{"compound": "TaY2O5", "space_group": "C2/m, #12", "method": "r²SCAN", "formation energy [eV/atom]": -3.54}
{"compound": "HfY3SrN5", "space_group": "R3m, #160", "method": "r²SCAN", "magnetic moment [μB/atom]": 0.00}
{"compound": "Ca2Y3Co5C5", "space_group": "P-4", "method": "r²SCAN", "magnetic moment [μB/atom]": 0.00}
{"compound": "NbInSn", "space_group": "Fdd2", "method": "r²SCAN", "magnetic moment [μB/atom]": 0.00}
{"compound": "Ta2FeZn2O8", "space_group": "C2/c, #15", "method": "r²SCAN+U+rVV10", "bulk modulus [GPa]": 153}
{"compound": "SnNiLa2S6", "space_group": "C2/m, #12", "method": "r²SCAN+rVV10", "volume [Å³/atom]": 22.5}
{"compound": "Pd5CoTi2", "space_group": "Cmcm, #63", "method": "r²SCAN", "volume [Å³/atom]": 14.4}
{"compound": "BrF3", "space_group": "Cmc21, #36", "method": "r²SCAN+rVV10", "shear modulus [GPa]": 10, "Young's modulus [GPa]": 26}
{"compound": "ordered CsCuTe3.5Se0.5", "space_group": "P21, #4", "method": "DD-r²SCANH with spin-orbit coupling", "excess of the least direct gap over the band gap by DD-r2SCANH [eV]": 0.00}
{"compound": "FeCrGe", "space_group": "Pnma, #62", "system": "no spin", "method": "r²SCAN", "formation energy [eV/atom]": 0.34}
{"compound": "rutile VO2", "method": "r²SCAN+U", "bulk modulus [GPa]": 264, "experiment": "VO2 (monoclinic M1, P21/c): bulk modulus = 213 GPa (300 K, high-pressure powder XRD)"}
{"compound": "RuNa3O4", "space_group": "P2/c, #13", "method": "r²SCAN", "density [g/cm³]": 4.20, "energy above competing phases [meV/atom]": -68, "cohesive energy [eV/atom]": 4.21}
{"compound": "Li3As", "space_group": "P63/mmc, #194", "method": "SCAN", "density [g/cm³]": 2.51, "experiment": "density = 2.42 g/cm³ (hexagonal, calculated density)"}
{"compound": "K3OsNb2O12B2", "space_group": "Ima2, #46", "method": "r²SCAN", "density [g/cm³]": 4.55, "energy above competing phases [meV/atom]": 16, "cohesive energy [eV/atom]": 5.91}
{"compound": "TiMg3Se5", "space_group": "C2/m, #12", "method": "r²SCAN+rVV10", "formation energy [eV/atom]": -1.36}
{"compound": "TcLi2I6", "space_group": "P-31m, #162", "method": "HSE", "computed least direct gap [eV]": 1.36}